Computed values

| formula | symmetry | system | theory | remark | result | observed |
|---|---|---|---|---|---|---|
| HfSiC₂ | No. 160 | - | PW91 | doubtful | hole mass (harmonic mean over directions) 1.321 m_e | - |
| Cs3AgO | P63/mmc | -2% biaxial strain in the (10-10) plane | HSE06@PBE | - | calculated smallest direct gap 2.576 eV | - |
| Sr₂TiZrO₆ | No. 123 | - | PBE | - | calculated band gap 1.8 eV | - |
| AgAlAs2P2 | C2 | - | HSE06@PBE | - | calculated smallest direct gap 1.898 eV | - |
| MgZn3O4 | Cc | -3% biaxial strain in the (001) plane | LDA | - | calculated smallest direct gap 1.296 eV | Mg0.25Zn0.75O (alloy, wurtzite, P63mc): band gap 3.8 eV (film, 300 K, optical absorption) |
| caesium aluminium hydride | No. 119 | fixed RbAlH₄ cell | HSE06@PBE | - | calculated band gap 5.3 eV | - |
| C14 ScFe2 | P63/mmc | spins ferromagnetic | AM05 | - | net moment 0.8 μB per atom | ScFe2 (P63/mmc): net moment 0.967 μB/atom (at 4.2 K, by magnetometry) |
| LuAuGe | No. 186 | +0.75% [11-20] uniaxial strain | PBE | - | lattice constant a 4.442 Å; lattice constant c 7.161 Å; density 11.99 g/cm³; mean distance to the nearest neighbour 2.750 Å; shortest distance from Au to its first shell of neighbours 2.653 Å; longest distance from Au to its first shell of neighbours 2.949 Å | unstrained LuAuGe (P63mc): a = 4.378, c = 7.114 Å (X-ray diffraction) |